DFT results

A neutral vacancy on the selenium sublattice (next to 1 Cd and 3 Hg) in CdHgSe₂ in P3m1, trigonal (36 atoms per supercell, pure elements as reference) was studied in PET-OMat-S (machine-learned potential), where its formation energy equals 1.37 eV.
Pb₄Hf₂Sb₂O₁₃ in Imm2, orthorhombic was studied in DFT-PBEsol, where its formation energy from the elements equals -2.08 eV/atom.
A nanosheet of MoSSe in P3̄m1, trigonal (N = 5 layers) was studied in PBE+D3(BJ), where its energy of cleavage equals 0.56 J m-2.
Within DFT (LDA), the (110) surface of rock-salt ScP in Fm-3m (3.7 Å film) is found to have a calculated band gap of 0.65 eV. Experimentally, bulk ScP (Fm-3m) has a band gap of 1.1 eV.
Within DFT-r2SCAN, hafnium-site vanadium (4-fold site) in Hf₂SnSiO₈ in I4̄m2, tetragonal (on 1 of 4 sublattice sites) is found to have a total spin magnetic moment of the cell of 1 μB and a largest on-site spin moment of 1.112 μB.
MoO2Cl2 in Pmc21 was studied in rev-vdW-DF2, where its atomic volume equals 23.9 Å^3/atom.
A (001) film of OsSe2 (about 9 Å thick, with Te for the outermost Se) was studied in DFT-HSE06, where its EA equals 4.24 eV.
a Ru₂CuAl(100) slab in Pmn2₁, orthorhombic (6.5 Å thick) was studied in PW91 (remark: doubtful: it includes the strain energy of another functional's geometry), where its surface energy per unit area equals 1.50 J m-2.
A nanosheet of PbHgTe₂ in R3m, rhombohedral (layer count 1) was studied in r2SCAN+D3(BJ), where its energy of cleavage equals 0.27 J m-2.
Mo₂Se₃Te in P3m1, trigonal was studied in PBE+D3(BJ), where its calculated largest eigenvalue gap in the neighborhood of the Fermi level equals 0.569 eV and its calculated energy separation between the highest filled and lowest empty states equals 0.569 eV. In experiments on Mo2Se3Te (alloy, P63/mmc), the optical gap is 1.42 eV (1 layer, photoluminescence peak).
Na₂LiGa₃S₃Se₃ in P31m, trigonal was studied in PET-OMAD-S (machine-learned potential), where its formation energy from the elements equals -0.80 eV/atom.
Within DFT-r2SCAN, a neutral Ge vacancy (site 4 of 5) in SnGe5N8 in Pm (28-atom cell) is found to have a calculated largest eigenvalue gap in the neighborhood of the Fermi level of 0.461 eV and a calculated energy separation between the highest filled and lowest empty states of 0.461 eV.
The (110) surface of MgGeP2 in I-42d (8.2 Å film) was studied in DFT-PBE, where its ionization potential (IP) equals 5.40 eV.
Selenium-site iodine (site 2 of 3) in Pt₂Se₃Te in P3m1, trigonal (dopant: I, 16.7%) was studied in DFT (LDA), where its DOS within ~0.4 eV of EF equals 0.410 states/eV per atom.
Within DFT-PBEsol, FeSeS in Pmn21 is found to have a bulk modulus B0 of 154 GPa.
A nanosheet of WSSe in R3m, rhombohedral (layer count 1) was studied in CHGNet 0.3.0+D3(BJ) (machine-learned potential), where its energy of cleavage equals 0.54 J m-2.
Within HSEsol, an In₂GaAs₃(100) slab in Imm2, orthorhombic (8.4 Å thick) is found to have a calculated band gap of 1.62 eV.
Oxygen-site nitrogen in scheelite strontium tungstate in I4₁/a, tetragonal (on 1 of 16 sublattice sites) was studied in DFT-PBE, where its total spin magnetic moment of the cell equals 1 μB and its largest on-site spin moment equals 0.502 μB.
Within CHGNet 0.3.0 (machine-learned potential), the (0001) surface of Mn3Sn in P63/mmc (4.3 Å film) is found to have a surface energy per unit area of 1.20 J m-2.
Within DFT (LDA), lithium indium oxide in R3̄m, rhombohedral (remark: doubtful: it includes the strain energy of another functional's geometry) is found to have a formation energy from the elements of -1.99 eV/atom.
Cu₄Mn₂SnPtS₈ in Amm2, orthorhombic was studied in MACE-MPA-0 (machine-learned potential), where its atomic volume equals 19.6 Å^3/atom.
A nanosheet of MnBi₂Te₄ in R3̄m, rhombohedral (layer count 1) was studied in PBE+U, where its largest on-site spin moment equals 4.494 μB.
Within DFT-PBEsol, a neutral nitrogen interstitial defect in pyrite cobalt disulfide (supercell size: 24 atoms) is found to have a maximum change in position of a host atom of 0.512 Å.
Within DFT-PBE, CdSc2S4 in I-4 is found to have a calculated largest eigenvalue gap in the neighborhood of the Fermi level of 2.368 eV and a calculated energy separation between the highest filled and lowest empty states of 2.368 eV. When CdSc2S4 (spinel, Fd-3m) is measured, the optical gap is 2.3 eV (optical absorption).